WC run on tetragonal cadmium (Cd) in I4/mmm, (001) surface plane, film 4.3 angstroms in thickness (remark: doubtful: it includes the strain energy of another functional's geometry) finished: surface formation energy = 0.83 J m-2; vs experimental value: Cd (phase not stated): mean surface energy = 0.675 J/m² (563 to 573 K)
MACE-MPA-0 (machine-learned potential) run on monoclinic Al3GaP2As2 in Pm finished: E_f = -0.51 eV atom⁻¹
DFT (LDA) run on monoclinic InBN2 in Cm finished: V/N = 11.1 Å^3/atom
DFT (PBE) run on Li9Al4 in P-1 finished: E_f = -0.16 eV atom⁻¹
PBE+D3 run on chalcopyrite CuBS2, Cl_S, 1 out of 16 (remark: doubtful: it includes the strain energy of another functional's geometry) finished: ΔE_sub = 1.73 eV
AM05 run on orthorhombic Hf3C2N in Immm, (010) surface plane, film 4.6 angstroms in thickness finished: workfunction = 2.63 eV
PBE+D3(BJ) run on monoclinic ScSbSeTe2 in Cm, Pb_Sc (9-fold site), 1 out of 6 (remark: doubtful) finished: total spin moment ms of the cell = 0.455 Bohr magnetons, maximum atom-resolved spin moment = 0.095 Bohr magnetons
DFT (LDA) run on monoclinic SnGeSi6 in Cm finished: polycrystalline transverse sound velocity = 4.058 km s⁻¹, Debye temperature from elastic wave velocities = 483.1 K
PBE+D3(BJ) run on demicheleite-(Cl) (BiSCl) in Pnma finished: calculated Eg = 1.79 eV; vs experimental value: band gap = 1.89 eV (SbSI type)
r2SCAN+rVV10 run on trigonal Mo2S2SeTe in P3m1, Sb_Mo (site 4 of 4), 1 out of 12 finished: ΔE_sub = 4.15 eV
PBE+D3 run on rhombohedral Mg2Zn3Te5 in R3m, (010) surface plane, film 4.4 angstroms in thickness finished: ionisation energy = 5.65 eV
DFT (PBE) run on NiFe, film with its surfaces parallel to the (101) planes, ~8 Å thick, outermost Fe replaced by Ru finished: average nearest-neighbor distance = 2.508 Å, thickness excluding van der Waals radii = 6.253 Å, distance from a substituent to the closest unsubstituted atom of the slab = 2.512 Å
MACE-MPA-0 (machine-learned potential) run on ZrN in P63/mmc finished: V/N = 12.3 Å^3/atom; vs experimental value: ZrN (Fm-3m): volume = 11.99 Å³/atom (diffraction)
optB88-vdW run on hexagonal niobium diselenide (NbSe2) in P63/mmc, atomically thin sheet, 3-layer stack finished: workfunction = 5.72 eV; vs experimental value: NbSe2 (P63/mmc): work function = 5.9 eV
DFT (PBE) run on monoclinic K2PbSiTe4 in C2/m, (010) surface plane, film 8.4 angstroms in thickness finished: surface formation energy = -0.10 J m-2
DFT (LDA) run on GeSi7 in R3m, neutral H interstitial, 32-atom cell, Ge-rich finished: energy of formation = 1.31 eV
DFT (PBE) run on orthorhombic TiPtSi in Pnma, (010) surface plane, film 7.6 angstroms in thickness finished: average nearest-neighbor distance = 2.466 Å, extent of the slab's atomic coordinates along the surface normal = 6.076 Å, minimum nearest-neighbour distance = 2.360 Å
DFT (LDA) run on Sn2AsPCl2 in Pm, sheet, 1 layer (remark: doubtful) finished: ionisation energy = 5.94 eV
DFT (PBE) run on rhombohedral Pb4TeSe3 in R3m finished: crystallographic density Dx = 7.747 g/cc, average nearest-neighbor distance = 3.032 Å, unit cell dimension a = 8.936 Å, c lattice constant = 11.10 Å, mean separation ⟨d⟩ between lead and its 3 closest neighbors = 3.050 Å
DFT (r2SCAN) run on trigonal WMo3N4 in P-3m1, Nb_W, 1 out of 4 finished: electronic density of states near the Fermi level (within about 0.4 eV) = 0.383 states/eV per atom
rev-vdW-DF2 run on orthorhombic WMo3Te8 in Imm2, W_Mo^0 (site 1 of 2), 24-site supercell, all Δμ = 0 relative to the elemental phases finished: energy of formation = 0.62 eV
PET-OMat-S (machine-learned potential) run on monoclinic CuZr2 in C2/m, (110) surface plane, film 6.0 angstroms in thickness finished: surface formation energy = 1.60 J m-2
DFT (PBEsol) run on CaAgNiP2 in I-4m2, (100) surface, 8.1 Å film finished: average nearest-neighbor distance = 2.380 Å, extent of the slab's atomic coordinates along the surface normal = 6.833 Å, minimum nearest-neighbour distance = 2.187 Å
DFT (PBEsol) run on triclinic Ga4Te3S in P1, Fe_Ga (site 4 of 4), 1 out of 16 (remark: doubtful: the moment doesn't fit the electron count, so bands are partly filled on this k-mesh) finished: total spin moment ms of the cell = 4.35 Bohr magnetons, maximum atom-resolved spin moment = 3.098 Bohr magnetons